DFT results

## VNbO4 [Cmmm], (010)-layered antiferromagnetic order
r2SCAN meta-GGA results
magnetization M: 0.00 μB/atom

## orthorhombic Ti3Sn, +1% strain applied along the [010] axis
DFT (PBEsol) results
average volume per atom: 17.4 Å³ per atom

## 2H-gallium arsenide, under 2 GPa
r2SCAN meta-GGA results
remark: doubtful: the result may have an error that comes from the set-up or the analysis
conduction-band effective mass: 0.09 m_e
lab value: GaAs (cubic, F-43m) at ambient pressure: electron mass = 0.067 m_e (300 K)

## LaAl2BO6 [R32]
DFT (PBEsol) results
remark: doubtful
hole conductivity effective mass (directional harmonic mean): 1.584 m_e

## Cr3Mn3Zn2C2 [P-4m2], (110)-plane biaxial strain: -0.75%
r²SCAN+rVV10 results
calculated electronic band gap: 0.00 eV

## YGdO3 [P3m1]
DFT (PBEsol) results
D_calc: 7.202 g/cc
mean nearest-neighbour distance: 2.278 Å
unit-cell parameter a: 3.672 Å
lattice constant c: 5.810 Å
avg. NN distance at the Y site (7 neighbors): 2.366 Å

## TiTa2CN2 [P-3m1]
WC results
DOS within ~0.2 eV of EF: 0.401 states/eV per atom

## FeNi [R-3m]
DFT (PBEsol) results
average volume per atom: 10.8 Å³ per atom
lab value: FeNi (P4/mmm): volume = 11.49 Å³/atom (diffraction)